## anatase TiO2 (I41/amd), neutral H interstitial, 30-atom cell, O-rich
DFT-PBEsol results
formation energy: 0.29 eV

## HfSSe (P3m1), P substituting for S, under +1.5% of biaxial strain in the (0001) plane, 1 in 9
PET-OMat-S+D3(BJ) (machine-learned potential) results
substitution energy: 2.37 eV

## Ti₃S₄(0001) surface (P6₃/m), slab thickness = 6.7 Å
DFT-PBE results
work function: 4.50 eV

## Ga₂AlP₃(112̄0) surface (P3m1), slab thickness = 7.7 Å
HSE06@PBE results
electron affinity: 4.01 eV

## brucite-type H₂CoO₂, 2D form, thickness of 2 layers
r²SCAN+rVV10 results
spin polarisation near the Fermi level: -100 %
largest spin moment on one atom: 2.708 μB

## zinc-blende ZnSe (F-43m), (110) surface, 8.1 Å film
Stillinger-Weber (force field) results
surface energy: 0.95 J/m²
expt.: surface energy 0.6 J/m² ((110) face, fracture energy, fracture experiments)

## In₃Ga₃Al₂Sb₈ (Cm)
PET-MAD-S 1.6 (machine-learned potential) results
bulk modulus: 46 GPa

## 3C-GaP
PBE+D3(BJ) results
volume: 20.7 Å³ per atom
expt.: volume 20.24 Å³/atom (diffraction)